DFT results

PET-MAD-S 1.6+D3(BJ) (machine-learned potential) run on SbH4Br (#129) finished: V/N = 15 A^3/atom
DFT (PBEsol) run on MnPd5As (P4/mmm), -1% biaxial strain in the (001) plane (remark: not the ground state) finished: V/N = 15 A^3/atom
DFT-LDA run on C2H3P (#36) finished: V/N = 11 A^3/atom
r2SCAN meta-GGA run on Cs2TlCl5 (#107), +0.75% [110] uniaxial strain finished: V/N = 37 A^3/atom; vs experimental value: unstrained Cs2TlCl5 (Pnma): volume = 32.49 Å³/atom (diffraction)
r2SCAN meta-GGA run on FeCoPt (P63/mmc), at 4.5 GPa finished: V/N = 13 A^3/atom
r2SCAN meta-GGA run on InBPSb (#115) finished: V/N = 21 A^3/atom
DFT (PBEsol) run on In2GeS (#31), at 3 GPa finished: V/N = 26 A^3/atom
r2SCAN meta-GGA run on Cd2SnGeAs4 (#39) finished: V/N = 27 A^3/atom
DFT (PBEsol) run on MnGa2 (P4/mmm) finished: V/N = 15 A^3/atom
r2SCAN meta-GGA run on Cd3SbCl3 (#6) finished: V/N = 33 A^3/atom
r2SCAN meta-GGA run on Pb2ZnS2Se (#36) finished: V/N = 29 A^3/atom
DFT (PBEsol) run on Rb3K2CuAsP (R-3m), R-3m order with 0% unlike pairs finished: V/N = 31 A^3/atom
DFT (PBEsol) run on HfAlS2 (R-3m) finished: V/N = 20 A^3/atom
HSE06 hybrid DFT run on RbTaP2O8 (#12) finished: V/N = 16 A^3/atom
HSE06 hybrid DFT run on LaAu4Zn3 (#123) finished: V/N = 20 A^3/atom
optB88-vdW run on CCl3F3Si (#12), at 6 GPa finished: V/N = 16 A^3/atom; vs experimental value: CCl3F3Si (C2/m) at ambient pressure: volume = 21.24 Å³/atom (diffraction)